DFT results

## GaF (space group P4/nmm, No. 129)
r²SCAN+D4 results
volume: 15.4 Å³/atom

## CuLiSb (space group R-3m, No. 166)
r²SCAN results
volume: 18.2 Å³/atom

## ReNaSiO6 (space group I-4, No. 82)
r²SCAN results
volume: 10.4 Å³/atom

## KSbP2O8 (space group R-3, No. 148)
r²SCAN results
volume: 14.0 Å³/atom

## BaK2SbH (space group P4/mmm, No. 123)
r²SCAN+rVV10 results
volume: 30.6 Å³/atom

## TaBiSrBaO6 (space group P2_1, No. 4)
r²SCAN results
volume: 15.4 Å³/atom

## La5ThIn2 (space group P4/mmm)
r²SCAN results
volume: 32.2 Å³/atom

## SnLi2S2 (space group P-3m1, No. 164)
r²SCAN results
volume: 19.6 Å³/atom

## PbS (space group Cmcm, No. 63)
GGA-PBEsol results
volume: 25.1 Å³/atom
measured: PbS (Fm-3m): volume = 26.06 Å³/atom (250 K, diffraction)

## Rh2CaSrSi4 (space group Amm2, No. 38)
r²SCAN results
volume: 18.9 Å³/atom

## In3SbTe2 (space group Immm)
r²SCAN+rVV10 results
volume: 28.8 Å³/atom

## Nb2ScB4C (space group R-3m, No. 166)
GGA-PBEsol results
volume: 9.8 Å³/atom

## TlGeBr3 (space group R3c)
r²SCAN results
volume: 35.8 Å³/atom

## Zn2SbBF4 (space group Pna21)
r²SCAN+rVV10 results
volume: 17.6 Å³/atom

## Na2B2F4H4 (space group C2, No. 5)
r²SCAN results
volume: 10.4 Å³/atom

## Ta2MoFe (space group Fm-3m)
r²SCAN results
volume: 15.4 Å³/atom